SiBr2Cl (space group C2/m) (P = 0.5 GPa) was studied in BEEF-vdW, where its average volume per atom equals 34.2 Å³/atom.
Within DFT (PBEsol), VRuO4 (space group Cmmm) (remark: without LO-TO splitting) is found to have a highest phonon wavenumber at q = 0 (without LO–TO splitting) of 737 cm⁻¹.
Within HSE06 hybrid DFT, MgZn3S2Se2 (space group R3m) is found to have a calculated E_g (direct) of 2.643 eV.
Within PET-OMat-S (machine-learned potential), CuIn5S4Se4 (space group P-42m) is found to have a Voigt–Reuss–Hill shear modulus of 15.55 GPa, a VRH Young's modulus of 39.35 GPa, an elastic tensor component C11 of 40.54 GPa, an elastic tensor component C12 of 23.85 GPa, an elastic tensor component C13 of 20.88 GPa and an elastic tensor component C33 of 39.29 GPa.
LaTeF (space group P-6m2) was studied in DFT (PBEsol), where its v_L (polycrystal) equals 4.399 km/s, its transverse acoustic velocity v_T in polycrystalline form equals 2.453 km/s and its Debye characteristic temperature from elastic data equals 284.3 K.
L12 TiCo3 (biaxially strained by -3.6% in the (111) plane) was studied in DFT-LDA, where its average volume per atom equals 10.1 Å³/atom. When unstrained TiCo3 (Pm-3m) is measured, the volume is 11.38 Å³/atom (diffraction).
tetradymite-type Hf2PTe2 was studied in r2SCAN+D3(BJ), where its lowest ω_opt(Γ) (< 0 if imaginary) equals 67.91 cm⁻¹.
RhPt2Cu (space group Pmmm) (on the lattice of CoPt2Cu) was studied in PBEsol+DMFT, where its calculated E_g equals 0.00 eV.
Within DFT (PBEsol), AuAg2In (space group P4/mmm) is found to have a ΔE_f of -0.12 eV atom⁻¹.
NaAgYInI6 (space group R3) was studied in r2SCAN+rVV10+SOC, where its ΔE_f equals -1.28 eV atom⁻¹.
Sc6AlN7 (space group Immm) was studied in r2SCAN+rVV10 (remark: doubtful), where its m_e* equals 0.27 m_e.
Within DFT (PBEsol), GaAl2N3 (space group P6_3mc) (P = 12 GPa) is found to have a lowest ω_opt(Γ) (< 0 if imaginary) of 86.64 cm⁻¹, a directionally averaged lattice thermal conductivity κ_L at 300 K of 176.9 W/(m·K), a phonon thermal conductivity perpendicular to the c-axis at 300 K of 214.5 W/(m·K), a c-axis lattice thermal conductivity at 300 K of 101.7 W/(m·K) and a Tr(κ_L)/3 at 300 K with zero isotopic mass variance of 187.2 W/(m·K).
Within DFT (PBEsol), Ag5Sn (space group P-62m) (+1% biaxial strain in the (0001) plane) is found to have a lowest ω_opt(Γ) (< 0 if imaginary) of 69.65 cm⁻¹.
Within SCAN, ScAlN2 (space group P2/m) is found to have a calculated E_g (direct) of 1.169 eV.
MgAl (space group Pmmm) was studied in HSE06 hybrid DFT, where its calculated E_g equals 0.00 eV. In the lab, MgAl (phase not stated) shows a band gap of 0 eV (metallic, no gap).
SrTa2S5O (space group Cm) (+1% strain applied along the [001] axis) was studied in r2SCAN meta-GGA, where its average volume per atom equals 22.5 Å³/atom.
Within r2SCAN meta-GGA, CoMo3 (space group Immm) is found to have a net magnetization of 0.53 μB per atom.
MgBeGe2P4 (space group I-4) (biaxially strained by +1% in the (110) plane) was studied in r2SCAN meta-GGA, where its energy relative to the unstrained structure equals 2.071 meV atom⁻¹ and its mean in-plane stress (negative in compression) equals 1.665 GPa.
BaCdGa3 (space group F222) was studied in r2SCAN meta-GGA, where its cell length a equals 6.544 Å, its b lattice parameter equals 6.524 Å, its c equals 11.11 Å, its calculated density equals 6.428 g/cm3, its avg. NN distance r_NN equals 2.837 Å and its average distance between Cd and its 4 nearest neighbours equals 2.744 Å.
Within DFT-LDA, Hf4SSe5Te2 (space group Pm) is found to have a D(E) averaged from about 0.4 eV below to about 0.4 eV above E_F of 0.376 states/eV per atom.
PdNi8 (space group I4/mmm) was studied in PET-OMat-S (machine-learned potential) (remark: without LO-TO splitting), where its highest phonon wavenumber at q = 0 (without LO–TO splitting) equals 269 cm⁻¹.
ScCoRhSi2 (space group I-4m2) was studied in r2SCAN meta-GGA, where its lowest ω_opt(Γ) (< 0 if imaginary) equals 165.6 cm⁻¹.
Within DFT (PBEsol), ilmenite-type magnesium metastannate (space group R-3) is found to have a highest Γ-point phonon frequency of the simulation cell of 615.2 cm⁻¹.
Within MACE-MPA-0 (machine-learned potential), K2InGaS4 (space group I-4) is found to have a lowest ω_opt(Γ) (< 0 if imaginary) of 52.51 cm⁻¹.